DFT (r2SCAN) gives Ge3Si (P2/m) a volume per atom of 22.0 Å^3/atom.

SevenNet-l3i5 (machine-learned potential) gives IrRu2NiGe2 (iridium ruthenium nickel germanide) (P-4m2) a C11 of 242.9 GPa, a C12 of 249.8 GPa, a C13 of 207.9 GPa, a C33 of 373.4 GPa and a C44 of 34.81 GPa.

PET-OMAD-S (machine-learned potential) gives MgBi (P-6m2) (+2% biaxial strain in the (0001) plane) a lowest optical phonon frequency at Γ (imaginary shown as negative) of 124.9 cm^-1.

DFT (LDA) predicts that NbWS2Se2 (P3m1) (-0.8% biaxial strain in the (0001) plane) has a near-Fermi-level density of states (DOS, window half-width ≈ 0.2 eV) of 0.464 states/eV per atom.

DFT (PBEsol) gives K3TaNb2O9 (potassium tantalum niobium oxide) (Cm) (+2% biaxial strain in the (100) plane) a volume per atom of 13.1 Å^3/atom.

revTPSS predicts that chromous sulfide (P63/mmc) has a calculated E_gap of 0.00 eV.

DFT (LDA) predicts that Li8TaO6 (lithium tantalum oxide) (R-3) (remark: doubtful) has a near-Fermi-level density of states (DOS, window half-width ≈ 0.4 eV) of 0.289 states/eV per atom.

DFT (PBEsol) gives HfV2GeO8 (P-4m2) (on the lattice of HfZr2GeO8) a calculated E_gap of 0.00 eV.

GW (G₀W₀@PBE) predicts that Al3AsSb2 (P3m1) (-1% biaxial strain in the (10-10) plane) has a calculated smallest direct gap of 1.093 eV.

Experiment gives NaO (P-62m) a formation enthalpy of -513.2 kJ/mol for Na2O2 (hexagonal, 298 K). MACE-MPA-0 (machine-learned potential) predicts that NaO (P-62m) has a ΔEf of -1.21 eV/atom.

In experiments on unstrained NiP2 (C2/c), the volume is 14.59 Å³/atom (diffraction). DFT (LDA) gives monoclinic nickel diphosphide (-0.8% biaxial strain in the (100) plane) a volume per atom of 13.7 Å^3/atom.

DFT (PBEsol) predicts that intermetallic Hf5Ga3 (P63/mcm) (+2.4% biaxial strain in the (0001) plane) has a near-Fermi-level density of states (DOS, window half-width ≈ 0.4 eV) of 0.759 states/eV per atom, a strain energy per atom of 18.32 meV/atom and a mean in-plane stress σ∥ (positive = tensile) of 6.169 GPa.